Simulation summary

Crystal & Space group & System & Method & Result & measured \\
\hline
BaSiSe$_3$ & No. 12 & - & HSEsol & atomic volume 28 Å^3/atom & - \\
PdCuIn$_2$ intermetallic & No. 164 & - & HSE06 & calculated energy gap 0.0 eV & - \\
ordered GaP$_{0.375}$As$_{0.5}$Sb$_{0.125}$ & No. 6 & - & LAK & calculated energy gap 1.0 eV & - \\
aluminum niobate & No. 109 & - & HSE12s & calculated smallest direct gap 4.057 eV; harmonic average of the effective mass of holes over crystal directions 1.615 m₀; isotropic shear modulus μ (Hill approximation) 130.0 GPa; modulus of elasticity (Hill average) 331.1 GPa; elastic modulus C$_{11}$ 471.5 GPa; elastic modulus C$_{12}$ 48.17 GPa & - \\
CaPdSn & P4/nmm & - & SevenNet-l3i5 (machine-learned potential) & enthalpy of formation -0.8 eV atom⁻¹ & - \\
ScCuOTe & No. 129 & - & HSE06 & calculated smallest direct gap 1.952 eV & - \\
NaLiAgBi intermetallic & No. 216 & on the lattice of NaLiAgSb & PBEsol & lowest optical phonon frequency at Γ (imaginary shown as negative) 97.90 cm-1 & - \\
LuRh$_2$PtB (lutetium rhodium platinum boride) & No. 123 & - & PBEsol & mean density of states in a window of roughly ±0.2 eV centred on E$_F$ 0.057 states/eV per atom; isotropic shear modulus μ (Hill approximation) 90.98 GPa; modulus of elasticity (Hill average) 238.7 GPa; elastic modulus C$_{11}$ 364.2 GPa; elastic modulus C$_{12}$ 139.5 GPa; elastic modulus C$_{13}$ 121.9 GPa & - \\
Cs2HgBr3Cl & Cm & - & MACE-MPA-0 (machine-learned potential) & enthalpy of formation -1.4 eV atom⁻¹ & - \\
Al$_3$PAs$_2$ & No. 119 & +0.8% biaxial strain in the (110) plane & LDA & strain energy per atom 0.990 meV per atom; ⟨σ$_∥$⟩ (tension positive) 0.919 GPa & - \\
Sr$_4$PbO$_5$ (strontium lead oxide) & No. 79 & - & TM & electron effective mass 0.71 m₀ & - \\
chalcostibite copper antimony disulfide & - & -2.4% uniaxial strain along [010] & MACE-MPA-0 (machine-learned potential) & atomic volume 21 Å^3/atom & unstrained CuSbS2 (Pnma): volume = 20.70 Å³/atom (diffraction) \\
AgBSe2 & I-42d & - & PBEsol & electron effective mass 0.37 m₀ & - \\
Ti$_4$Ru$_3$Al intermetallic & No. 123 & - & HISS & mean density of states in a window of roughly ±0.2 eV centred on E$_F$ 0.357 states/eV per atom & - \\
HfTiMnPt intermetallic & No. 99 & - & PBEsol & enthalpy of formation -0.6 eV atom⁻¹ & - \\
Ga$_2$Al$_2$BP$_5$ & No. 160 & - & GFN1-xTB (tight binding) & incompressibility 81 GPa & - \\